DFT results

With PBEsol, we obtain for the (101) surface of Sc5Ru4Ga [P4/mmm] (9.4 Å film) an average DOS within approximately ±0.2 eV of the Fermi level of 0.812 states/eV per atom.

Calculations on the (110) surface plane of Nb4RhTa3 [P4/mmm] (4.6-Å-thick slab) with PBEsol yield an E_vac − E_F of 4.4 eV.

Calculations on the neutral V_Zn defect (5-fold site) in Ag4AlCa2Zn3 [P-4m2] (30-atom cell, μ_i = μ_i(pure element)) with r²SCAN (remark: doubtful) yield an energy of formation of 0.8 eV.

Calculations on C8Hf3Ta3W2 [P2/m] with r²SCAN+SOC yield an average DOS within approximately ±0.4 eV of the Fermi level of 0.286 states/eV per atom.

With PET-OMat-S (machine-learned potential), we obtain for OSnTi3 [Cmcm] a G_VRH of 46.98 GPa, an E_VRH of 125.3 GPa, a ν (Hill average) of 0.334, an aggregate compressional wave velocity V_P of 5.538 km/s, a transverse elastic wave velocity in the polycrystal of 2.768 km/s and a θ_D^el of 374.2 K.

Calculations on MoSn3Te10V [Cm] with r²SCAN yield an average DOS within approximately ±0.4 eV of the Fermi level of 0.561 states/eV per atom, a spin polarization near E_F of 22.84 % and a highest spin magnetic moment among all atomic sites of 1.843 μB.

With r²SCAN+D3(BJ), we obtain for IMo2SSe6Ta2 [Cm] (middle pair) (remark: doubtful: the average over energy may be far from the value at the Fermi level itself, and can even change the other way) an average DOS within approximately ±0.4 eV of the Fermi level of 0.346 states/eV per atom.

With HSE06, we obtain for the neutral V_Ta defect (6-fold site) in N3Ta2W [P3] (36-atom host supercell) an average DOS within approximately ±0.4 eV of the Fermi level of 0.150 states/eV per atom.

Calculations on Bi3Se4 [R-3m] with r²SCAN+D3(BJ) yield a formation energy from the elements of -0.3 eV atom⁻¹. In the lab, it shows a formation enthalpy of -204.5 kJ/mol, or -0.3028 eV/atom (powder, 298 K, EMF of concentration cells).

With HSE06, we obtain for Co2Ni3Pt [Pm] (remark: doubtful: it includes the strain energy of another functional's geometry) an excess enthalpy over a mechanical mixture of P2/m NiPt and P2/m NiCo of -28.49 meV/atom.

With HSE06, we obtain for the Sb_Ge defect (next to 4 Pt) in Ge4NiPt3Ti4 [Amm2] (substituted fraction x = 1/8) (remark: doubtful: it includes the strain energy of another functional's geometry) a ΔE_sub of 0.9 eV.

Calculations on Ni12P7U2 [P-6] with HSE06 yield an average DOS within approximately ±0.4 eV of the Fermi level of 0.397 states/eV per atom, a spin polarization near E_F of -0.80 % and a highest spin magnetic moment among all atomic sites of 2.003 μB.

Calculations on the (010) surface plane of Ge2LaNi [Pnma] (10.5-Å-thick slab) with HSE06 (remark: doubtful: it includes the strain energy of another functional's geometry) yield a surface energy γ of 1.2 J/m².

Calculations on FeTa3 [Pm-3n] with MACE-MPA-0 (machine-learned potential) yield a formation energy from the elements of 0.0 eV atom⁻¹.

Calculations on Si substituting for As in K2Ca2PAs [P4mm] (1 in 4) with WC yield a total spin moment m_s of the cell of 1 μB and a highest spin magnetic moment among all atomic sites of 0.596 μB.

With r²SCAN, we obtain for a neutral Co vacancy in CoS2 [Pa-3] (24-atom cell) an average displacement of first-nearest-neighbor atoms away from the defect site of 0.064 Å and a largest displacement magnitude among host-lattice atoms of 0.072 Å.

Calculations on the (110) surface plane of CaGaScZn [F-43m] (9.7-Å-thick slab) with HSE06 (remark: doubtful: it includes the strain energy of another functional's geometry) yield a surface energy γ of 1.0 J/m².

With r²SCAN, we obtain for BiBrMgS2 [C2/m] a cell volume per atom of 24 Å³/atom.

With PBEsol, we obtain for the (110) surface plane of CaSe4Y2 [Imma] (8.7-Å-thick slab) a valence band maximum below the vacuum level of 5.2 eV.

Calculations on Rh4Sc [I4/m] with HSE06 yield an average DOS within approximately ±0.2 eV of the Fermi level of 0.669 states/eV per atom.

With r²SCAN, we obtain for the (001) surface plane of ScSi [Pnma] (7.9-Å-thick slab) an E_vac − E_F of 3.9 eV.

With r²SCAN, we obtain for Sb substituting for As (site 2 of 2) in Sc5As4Se [C2/m] (1 in 12) a ΔE_sub of 1.3 eV.

Calculations on a neutral Ti interstitial in TiSi7C8 [Cm] (64-atom cell) with r²SCAN+D3(BJ)-ATM (remark: doubtful: the cell isn't fully relaxed) yield a calculated largest gap near E_F of 1.538 eV and a calculated HOMO-LUMO energy gap ΔE_HL of 0.210 eV.

With LDA, we obtain for the (11-20) surface plane of Al3GaInP5 [R3m] (7.8-Å-thick slab) (remark: doubtful: it includes the strain energy of another functional's geometry) a surface energy γ of 1.0 J/m².

With MACE-MPA-0 (machine-learned potential), we obtain for CdHgO2 [Pmmn] (remark: doubtful: it includes the strain energy of another functional's geometry) an excess enthalpy over a mechanical mixture of Pnma HgO and Pnma CdO of 78.44 meV/atom.

With rev-vdW-DF2, we obtain for an atomically thin sheet of NiO2 [P63mc] (4-layer) a valence band maximum below the vacuum level of 8.4 eV.

Calculations on GeLa4P2Se [P2/m] with HSE06 yield an average DOS within approximately ±0.4 eV of the Fermi level of 0.185 states/eV per atom.

Calculations on C2NTaZr2 [P3m1] with HSE06 yield a calculated VBM–CBM gap of 0.0 eV.

Calculations on the Al_Co defect in CCoLa2Mg [P4/mmm] (substituted fraction x = 1/6) with AM05 yield an average DOS within approximately ±0.4 eV of the Fermi level of 0.711 states/eV per atom.

Calculations on a thin (100)-oriented layer of AuNi2Zn (approximately 8 Å thick, indexed in the ordered unit cell, with Ag on the outermost Au sites) with HSE06 (remark: doubtful: the cells may be in different spin or electronic states, so their differences needn't come from the stated change) yield an average DOS within approximately ±0.2 eV of the Fermi level of 0.278 states/eV per atom.

Calculations on the neutral V_Sr defect (next to 6 Ca and 8 Sr) in Ca4Sr3 [I4/mmm] (35-atom host supercell) with HSE06 yield an average DOS within approximately ±0.4 eV of the Fermi level of 1.076 states/eV per atom.

With r²SCAN+rVV10, we obtain for the Ga_Nb defect in NbO [Pm-3m] (substituted fraction x = 1/12) an average DOS within approximately ±0.4 eV of the Fermi level of 0.314 states/eV per atom.